Calculated properties

| Crystal | Symmetry | Functional | Result | experiment |
|---|---|---|---|---|
| Ag2NaO4Rb2 | Cmcm, orthorhombic | r²SCAN | atomic volume 19.8 Å3/atom | - |
| CrCuF6 | R-3, rhombohedral | r²SCAN | enthalpy of formation -2.42 eV per atom | - |
| BGdO3 | P2_12_12_1, orthorhombic | GGA-PBE | maximum local magnetic moment 6.79 μ_B; saturation magnetisation μ_0M_s 0.00 T; ferromagnetic stabilization energy relative to the lowest competing magnetic order -4 meV per magnetic atom | BGdO3 (C2/c): saturation moment per atom 1.32 μB (powder, 2 K, magnetisation saturated in 9 T) |
| Na2PbTl2 | P4_12_12, tetragonal | r²SCAN | atomic volume 29.9 Å3/atom | - |